HSE06 run on ScHf2NbCo8 in R3m, Ir substituting for Co (site 2 of 4), 1 in 24 finished: density of states within about 0.4 eV of the Fermi level = 0.797 states/eV per atom
r2SCAN run on ClCsO3 in R3m, #160 finished: lattice constant a = 6.415 Å, lattice constant c = 8.173 Å, density = 3.700 g/cm³, mean distance to the nearest neighbour = 1.837 Å, shortest distance between two atoms = 1.493 Å; vs observed: a = 6.424, c = 8.254 Å (298 K, X-ray diffraction), density = 3.57 g/cm³